Simulation summary

At the hybrid DFT (HSE06) level, Pb3CdSe2Te2 (space group R-3m) (+1.5% biaxial strain in the (11-20) plane, other dimensions held) shows a theoretical E_gap of 1.09 eV. According to DFT (r2SCAN), CoSr3C3P2N (space group Pm) has a volume of 21.0 Å³ per atom. At the HSE06+D3 level, GaLuCl6 (space group C2) (on the lattice of InGaCl6) shows a theoretical E_gap of 5.14 eV. According to DFT (PBEsol), VAlNa2O4 (space group P2/m) (remark: not the ground state) has a net spin moment of 0.00 μ_B/atom. At the DFT (PBEsol) level, RuCo2GeSi2 (space group Amm2) (-1% uniaxial strain along [001]) shows a volume of 11.6 Å³ per atom. At the MACE-MPA-0+D3(BJ) (machine-learned potential) level, gray selenium shows a volume of 28.7 Å³ per atom. Experiment gives it a volume of 26.10 Å³/atom (diffraction). According to DFT (PBEsol), GaNi2Fe (space group P4/mmm) (at 7.5 GPa) has a volume of 10.9 Å³ per atom. At the hybrid DFT (HSE06) level, AlB2-type yttrium diboride shows an average DOS within approximately ±0.4 eV of the Fermi level of 0.236 states/eV per atom. According to rVV10, SiS (space group Cmc21) (+2.25% uniaxial strain along [100]) has a strain energy Es of 5.147 meV/atom and a uniaxial tensile stress (negative in compression) of 3.252 GPa. At the PET-OMat-S (machine-learned potential) level, Tl2TeCl4I2 (space group I4/m) shows a C44 of 4.41 GPa, a Hill-averaged Poisson ratio of 0.298, a polycrystalline longitudinal sound velocity of 1.612 km s⁻¹, a polycrystalline shear wave velocity of 0.864 km s⁻¹ and a θD from elastic constants of 86.77 K. At the optB86b-vdW level, In8Cu2AuAg (space group I4/mmm) (remark: doubtful: it includes the strain energy of another functional's geometry) shows a ΔEf of -0.04 eV atom⁻¹. According to DFT (PBEsol), Pd3GdB (space group Pm-3m) (remark: doubtful) has a density of 10.35 g/cc, an average nearest-neighbor distance of 2.315 Å, a lattice parameter a of 4.276 Å and a ⟨dNN⟩ (Gd site, 12-fold coordination) of 3.023 Å. Experimentally, it has a = 4.146 Å (diffraction). According to hybrid DFT (HSE06), Mn2Ru2PtNi3 (space group C2/m) (on the lattice of Mn2Fe2PtNi3) has a theoretical E_gap of 0.00 eV. At the DFT (PBEsol) level, FeAg2Se2O6 (space group R-3m) (remark: not the ground state) shows an average DOS within approximately ±0.4 eV of the Fermi level of 0.256 states/eV per atom, a spin polarization ratio near the Fermi energy of -91.81 %, a C11 of 151.2 GPa, a C12 of 77.84 GPa, a C13 of 52.81 GPa and a C33 of 87.89 GPa. At the DFT (r2SCAN) level, PbZnO3 (space group R32) (R32 order with 57% unlike pairs) shows a theoretical E_gap of 0.23 eV. At the r²SCAN+rVV10 level, Co4PdNi (space group P-6m2) (remark: doubtful: it includes the strain energy of another functional's geometry) shows a ΔEf of 0.03 eV atom⁻¹. At the DFT (PBEsol) level, KScSeTe (space group R3m) shows a volume of 28.1 Å³ per atom. At the DFT (PBEsol) level, Ga2AuAgSe4 (space group I-4) (+0.75% uniaxial strain along [100]) shows a theoretical E_gap of 0.00 eV. According to PET-OMAD-S (machine-learned potential), CdAg2AuSc4 (space group R-3m) has a volume of 19.6 Å³ per atom. At the DFT (r2SCAN) level, tantalum disilicide (TaSi2) (space group C2/m) shows a Si-site bond distance averaged over the first neighbor shell of 2.656 Å. According to DFT (r2SCAN), Sn5Fe (space group I4/mcm) has a net spin moment of 0.40 μ_B/atom. According to hybrid DFT (HSE06), In3ScS6 (space group R-3) has a density of 4.424 g/cc, an average nearest-neighbor distance of 2.555 Å, a lattice parameter a of 6.557 Å and a cell parameter along the c axis of 35.19 Å. At the optB88-vdW level, Y2MgSiO6 (space group R-3) shows an electron band mass of 1.24 m0. According to PBEsol+D3(BJ), CdPbF4 (space group P4/mmm) (at 10 GPa) has a theoretical E_gap of 2.94 eV. At the DFT (r2SCAN) level, 6H-Ta2Ba4O9 (space group P6_3/m) (-1.2% uniaxial strain along [1-100]) shows a theoretical E_gap of 4.56 eV. At the SevenNet-l3i5 (machine-learned potential) level, Au4Cu4Ru (space group I4/mmm) (remark: doubtful: it relaxed to a cell whose proportions differ from the given one's by over 8%) shows a ΔEf of 0.15 eV atom⁻¹. At the hybrid DFT (HSE06) level, Mn2AgSnTe4 (space group I-42m) shows a theoretical E_gap of 0.00 eV. According to DFT (LDA), CTe2 (space group R-3c) (at 1 GPa) has a theoretical Eg (direct) of 1.039 eV. According to DFT (r2SCAN), GaLaN2 (space group P3_121) (-3.6% uniaxial strain along [0001]) (remark: doubtful: two programs disagree under PBEsol) has an electron band mass of 1.14 m0. At the rVV10 level, TlLiO (space group C2/m) shows a ΔEf of -1.27 eV atom⁻¹. According to hybrid DFT (HSE06), Sr2CPNIBr (space group Pm) (on the lattice of Ba2CPNIBr) has a theoretical E_gap of 3.58 eV. According to PET-MAD-S 1.6 (machine-learned potential), Zr6Ge2N (space group P-31m) (+2% biaxial strain in the (11-20) plane) has a strain energy Es of 7.900 meV/atom and a mean in-plane normal stress in the tension-positive convention of 2.983 GPa.